compound & space group & system & functional & remark & result & experimental value \\
\hline
CoNbO$_{4}$ & #65 & - & WC & - & V/N 10.1 Å3/atom & CoNbO4 (C2/m): volume = 11.76 Å³/atom (diffraction) \\
InTe & #187 & (0001)-plane biaxial strain: +0.75% & PBE+D3(BJ) & - & lattice parameter a 4.342 Å; unit-cell parameter c 17.20 Å; ρ 5.735 g/cm^3; mean nearest-neighbour distance 2.820 Å; shortest Te–neighbor distance in the first coordination shell 2.858 Å; distance from tellurium to the furthest atom in its first coordination sphere 2.861 Å & unstrained InTe (tetragonal, I4/mcm): density = 6.29 g/cm³ \\
AgNiAl$_{3}$ & #160 & - & MACE-MPA-0 (machine-learned potential) & - & modulus of rigidity (Hill average) 31.74 GPa; Hill-averaged Young's modulus 85.67 GPa; second-order elastic constant C$_{11}$ 132.7 GPa; second-order elastic constant C$_{12}$ 78.04 GPa; second-order elastic constant C$_{13}$ 69.30 GPa; second-order elastic constant C$_{33}$ 155.7 GPa & - \\
MnAs & #194 & using the MnSb cell parameters & r2SCAN meta-GGA & - & near-Fermi-level density of states (DOS, window half-width ≈ 0.2 eV) 0.302 states/eV per atom; mean magnitude of the group velocity on the Fermi surface 6.386 10⁵ m/s; electron spin polarization in an energy window around E$_{F}$ 57.75 %; highest spin magnetic moment among all atomic sites 4.165 μB & unstrained MnAs (NiAs type, P63/mmc): ordered moment = 2.7 μB (powder, for Mn, 293 K, magnetic form factor extrapolated to zero scattering vector, neutron diffraction) \\
Cd$_{2}$SeS & #115 & uniaxial [100] strain of +2% & Stillinger-Weber (force field) & - & V/N 26.5 Å3/atom & - \\
Ta$_{2}$CrV$_{2}$N$_{5}$ & #156 & uniaxial [0001] strain of -0.5% & DFT (PBEsol) & - & V/N 9.2 Å3/atom & - \\
2H-WSSe & P63mc & - & LAK & doubtful: it includes the strain energy of another functional's geometry & ΔE$_{f}$ -0.65 eV/atom & - \\
PrMnSn$_{4}$ & #10 & - & DFT (PBE) & - & ΔE$_{f}$ -0.27 eV/atom & - \\
Ti$_{2}$AlCu & #99 & - & r2SCAN meta-GGA & - & near-Fermi-level density of states (DOS, window half-width ≈ 0.2 eV) 0.718 states/eV per atom; mean magnitude of the group velocity on the Fermi surface 2.724 10⁵ m/s & - \\
In$_{3}$Ga$_{3}$NAs$_{5}$ & #6 & uniaxial [001] strain of +0.8% & DFT-LDA & - & V/N 22.6 Å3/atom & - \\
AlAuIn2Sb4 & P-4m2, tetragonal & - & vdW-DF-cx & - & V/N 32.6 Å3/atom & - \\
SnCdS$_{2}$ & #166 & - & SevenNet-l3i5 (machine-learned potential) & - & V/N 22.9 Å3/atom & - \\